## LaRh<sub>2</sub>O<sub>6</sub> (space group #162), (10-10) in-plane biaxial strain of +2.4%
PBEsol+DMFT results
largest long-lived d-shell local moment in the paramagnetic state: 0.609 Bohr magnetons
max. d-shell μ<sub>inst</sub>: 1.506 Bohr magnetons
effective mass enhancement: 1.536

## Zr2Ti2Fe2As3 (space group Ima2)
PBEsol results
D(E) averaged from about 0.4 eV below to about 0.4 eV above E<sub>F</sub>: 0.662 states/eV per atom
relative energy E<sub>rel</sub> (reference: Amm2 ordering): 50.19 meV per atom

## HfFeIr<sub>2</sub> (space group #123)
HSE06 results
remark: doubtful: the cell isn't fully relaxed
lowest ω<sub>opt</sub>(Γ) (< 0 if imaginary): 121.8 1/cm

## Cd5SeTe4 (space group I-4m2)
TM results
calculated band gap: 0.81 eV
expt.: Cd5SeTe4 (alloy, F-43m): band gap = 1.43 eV (photoluminescence)

## rhombohedral double perovskite Ba<sub>2</sub>BiTaO<sub>6</sub>
r2SCAN results
remark: doubtful: the cell's symmetry or starting geometry may have kept it from a lower structure
CBM effective mass: 0.51 m_e

## LaY<sub>2</sub>Co<sub>2</sub>B<sub>2</sub>O<sub>3</sub> (space group #139), (001) in-plane biaxial strain of +1%
r2SCAN results
calculated band gap: 0.00 eV

## SmSF (space group #129), at 12 GPa
mTASK results
net magnetic moment μ: 1.67 μB/atom

## Ca3Ag2Sn (space group P4/mmm)
rMS-RPBEl results
atomic volume: 27.2 Å³ per atom

## IBrCl<sub>2</sub> (space group #2)
HSE06+D3(BJ) results
bulk modulus B: 11 GPa

## cubic ZrC
SCAN results
D(E) averaged from about 0.2 eV below to about 0.2 eV above E<sub>F</sub>: 0.135 states/eV per atom

## YNi<sub>2</sub>Ga (space group #194), (0001) in-plane biaxial strain of -1.5%
r2SCAN results
atomic volume: 16.0 Å³ per atom

## FeCo<sub>2</sub>Ga<sub>4</sub> (space group #139)
PBEsol results
lattice parameter a: 5.603 Å
D<sub>calc</sub>: 8.410 g/cm3
mean nearest-neighbor separation: 2.439 Å
shortest bond length from Ga to its first coordination sphere: 2.439 Å
maximum distance from Ga to its first-shell neighbors: 2.439 Å

## monoclinic AlNbO<sub>4</sub>, under uniaxial strain of +1.5% in the [010] direction
r2SCAN results
atomic volume: 11.8 Å³ per atom

## C<sub>4</sub>H<sub>4</sub>I<sub>2</sub>HgN<sub>2</sub> (space group #15)
HSE06+D3(BJ) results
remark: doubtful
hole effective mass m<sub>h</sub>* harmonically averaged over directions: 0.815 m_e

## AlNb<sub>2</sub>Mo (space group #123)
PBEsol results
polycrystalline P-wave velocity: 5.941 km s⁻¹
polycrystalline shear wave velocity: 2.974 km s⁻¹
elastic-constant Debye temperature T<sub>D</sub>: 390.4 K

## Y<sub>4</sub>Pt<sub>3</sub>Ga (space group #25), (001) in-plane biaxial strain of -2%
r2SCAN results
lattice parameter a: 3.740 Å
lattice parameter b: 4.326 Å
unit-cell parameter c: 10.94 Å
D<sub>calc</sub>: 9.485 g/cm3
mean nearest-neighbor separation: 2.869 Å
shortest bond length from Ga to its first coordination sphere: 2.737 Å

## TiSn3S2Se4Te2 (space group P3m1), on the lattice of TiMo3S2Se4Te2
r2SCAN+D3(BJ) results
D(E) averaged from about 0.4 eV below to about 0.4 eV above E<sub>F</sub>: 0.579 states/eV per atom

## In<sub>2</sub>Al<sub>4</sub>P<sub>3</sub>As<sub>3</sub> (space group #156)
r2SCAN results
CBM effective mass: 0.36 m_e

## PbZnSSe (space group P63mc)
HSE06 results
remark: doubtful
hole effective mass m<sub>h</sub>* harmonically averaged over directions: 0.559 m_e

## HfMo<sub>2</sub>SnS<sub>8</sub> (space group #10), at 4 GPa
LDA results
atomic volume: 17.5 Å³ per atom

## WNi4 (space group I4/m), +3% biaxial strain in the (110) plane, other dimensions held
OFR2 results
D(E) averaged from about 0.2 eV below to about 0.2 eV above E<sub>F</sub>: 1.025 states/eV per atom

## Cu<sub>2</sub>Al<sub>2</sub>SiGeSe<sub>8</sub> (space group #5)
HSE06 results
calculated band gap: 2.28 eV

## Y2ScAlN4 (space group C2/m), -1% uniaxial strain along [010]
LDA (VWN) results
calculated band gap: 0.18 eV

## YNi<sub>2</sub>TaO<sub>6</sub> (space group #146)
PBEsol results
second-order elastic constant C<sub>33</sub>: 213.6 GPa
second-order elastic constant C<sub>44</sub>: 70.31 GPa
highest spin moment of any atom: 1.377 Bohr magnetons
Voigt-Reuss-Hill Poisson ratio ν<sub>VRH</sub>: 0.338
polycrystalline P-wave velocity: 5.816 km s⁻¹
polycrystalline shear wave velocity: 2.879 km s⁻¹

## Nb<sub>3</sub>Ir (space group #223)
r2SCAN results
atomic volume: 17.0 Å³ per atom
expt.: volume = 16.92 Å³/atom (diffraction)

## Cu<sub>2</sub>ZnSiS<sub>4</sub> (space group #31)
r2SCAN results
median ħω of optical transitions: 6.162 eV

## Ti<sub>4</sub>Ru<sub>5</sub>Al (space group #123)
TM results
remark: doubtful: it includes the strain energy of another functional's geometry
ΔE<sub>f</sub>: -0.77 eV atom⁻¹

## Cu2CdSiSe2Te2 (space group Fmm2), -0.75% biaxial strain in the (100) plane
HSE06 results
calculated band gap: 1.21 eV

## ilmenite-type ZnSnO<sub>3</sub>
HSE06 results
atomic volume: 11.5 Å³ per atom

## Ir<sub>2</sub>HgGa (space group #225)
r2SCAN results
atomic volume: 15.6 Å³ per atom

## CHBr<sub>3</sub> (space group #173), at 8 GPa
r2SCAN+D3(BJ) results
remark: doubtful
hole effective mass m<sub>h</sub>* harmonically averaged over directions: 0.786 m_e

## ZrMo<sub>2</sub>SiC<sub>4</sub> (space group #156), (11-20) in-plane biaxial strain of -0.5%
PBEsol+DMFT results
calculated band gap: 0.00 eV